{"compound": "InTe3", "space_group": "Cmcm", "system": "(041) surface", "method": "r2SCAN+rVV10", "surface energy [J/m²]": 0.28}
{"compound": "ZnNi4O8", "space_group": "R-3m", "method": "HSE06", "volume [Å³ per atom]": 10.5}
{"compound": "Ba2MgSe3", "space_group": "Pnma", "method": "HSE06", "calculated least direct gap [eV]": 2.85, "calculated band gap with spin-orbit coupling [eV]": 2.73}
{"compound": "Mg2SrBa5Si4O16", "space_group": "P3m1", "method": "r²SCAN", "density [g/cm³]": 5.07, "energy above competing phases [meV/atom]": 9, "cohesive energy [eV/atom]": 6.05}
{"compound": "Hf6CsTe2", "space_group": "Cmce", "method": "r2SCAN+rVV10", "formation energy [eV per atom]": -0.45}
{"compound": "BaO", "space_group": "P6_3/mmc", "system": "(10-11) surface", "method": "r²SCAN", "surface energy [J/m²]": 0.66}
{"compound": "AuGd15Ca8O32", "space_group": "Cm", "method": "HSE06", "calculated band gap [eV]": 0.17}
{"compound": "AlIrNbLi", "space_group": "F-43m", "method": "r2SCAN+rVV10", "net magnetic moment [μB per atom]": 0.00}
{"compound": "Al3Ir2Co", "space_group": "P4/mmm", "method": "r²SCAN", "shear modulus [GPa]": 138, "Young's modulus [GPa]": 344}
{"compound": "Ni6ZrSc", "space_group": "P-6m2", "system": "(11-20) surface", "method": "r²SCAN", "work function [eV]": 3.95}
{"compound": "Re2Nb3TiB4", "space_group": "Cmcm", "system": "(1 1 1) surface", "method": "r²SCAN", "surface energy [J/m²]": 3.22}
{"compound": "Al3Hf7B20", "space_group": "P6/mmm", "method": "GGA-PBEsol", "formation energy [eV per atom]": -0.72}
{"compound": "Bi2W10Ti4KRb", "space_group": "P4mm", "method": "r2SCAN+rVV10", "volume [Å³ per atom]": 21.1}
{"compound": "Hf2ThO6", "space_group": "P2_1/c", "method": "HSE06", "volume [Å³ per atom]": 12.7}
{"compound": "cherepanovite (RhAs)", "system": "(0 1 1) surface", "method": "r²SCAN", "work function [eV]": 4.88}
{"compound": "Bi5AgNi4", "space_group": "Cmcm", "method": "rev-vdW-DF2", "net magnetic moment [μB per atom]": 0.00}
{"compound": "Sc3ZrRh4SbTe3", "space_group": "P-43m", "method": "r²SCAN", "bulk modulus [GPa]": 126}
{"compound": "Pd5Ni4", "space_group": "Immm", "system": "(0 1 1) surface", "method": "RPBE", "adsorption energy of H by RPBE [eV]": -0.26, "adsorption energy of CO by RPBE [eV]": -1.37, "adsorption energy of H less that of CO by RPBE [eV]": 1.11}
{"compound": "Al2Pt5Hf", "space_group": "I4/mmm", "system": "(1 1 2) surface", "method": "r²SCAN", "surface energy [J/m²]": 1.94}
{"compound": "Hf6Sr2N9", "space_group": "P-31m", "method": "r²SCAN", "volume [Å³ per atom]": 13.9}
{"compound": "anti-CdI2-type Ti2O", "space_group": "P-3m1", "system": "(01-11) surface", "method": "r²SCAN", "work function [eV]": 3.50}
{"compound": "Al3C4", "space_group": "P6_3/mmc", "method": "r²SCAN", "bulk modulus [GPa]": 150}
{"compound": "WLa2O6", "space_group": "P2_12_12_1", "lab value": "WLa2O6 (Pmn21): volume = 15.04 Å³/atom (298 K, diffraction)", "method": "HSE06", "volume [Å³ per atom]": 14.8}
{"compound": "Cu2Ti2Sc2C3", "space_group": "P-3m1", "method": "r²SCAN", "shear modulus [GPa]": 74, "Young's modulus [GPa]": 188}